First-principles data

tin(II) oxide (space group Pmn2<sub>1</sub>) | LDA | calculated band gap 1.33 eV; vs measured: SnO (P4/nmm): band gap = 0.7 eV
dicalcium cuprate (space group Immm), ε_[001] = +1.5%, uniaxial | mBEEF | calculated band gap 0.00 eV; vs measured: unstrained Ca2CuO3 (Immm): band gap = 1.7 eV (electron spectroscopy)
MgHgTe2 (space group P3m1), at 2 GPa | HSE06 | calculated band gap 1.14 eV
Ga<sub>3</sub>AgP<sub>2</sub>Se<sub>2</sub> (space group P-4m2) | LDA | calculated band gap 0.50 eV
InYSe<sub>3</sub> (space group R3c) | HSE06 | calculated band gap 1.73 eV
YBiCu2O4 (space group P-3m1), 1 + 1 superlattice | MS2 | calculated band gap 1.12 eV
Sn<sub>2</sub>Cd<sub>2</sub>SSe<sub>3</sub> (space group P3m1) | HSE06 | calculated band gap 1.06 eV
Ru<sub>2</sub>Ge (space group P-62m) | HSE06 | calculated band gap 0.00 eV
ZrLi<sub>2</sub>KCsTe<sub>4</sub> (space group P2) | PBEsol | calculated band gap 1.57 eV
PtIr<sub>3</sub>Mo<sub>2</sub>W<sub>2</sub> (space group Cmm2) | HSE06 | calculated band gap 0.00 eV
SnK<sub>2</sub>Se<sub>3</sub> (space group P-1), -1.5% (001) biaxial strain | RS-DDH | calculated band gap 3.22 eV
Cu3InAl2 (space group P4/mmm) | r²SCAN | calculated band gap 0.00 eV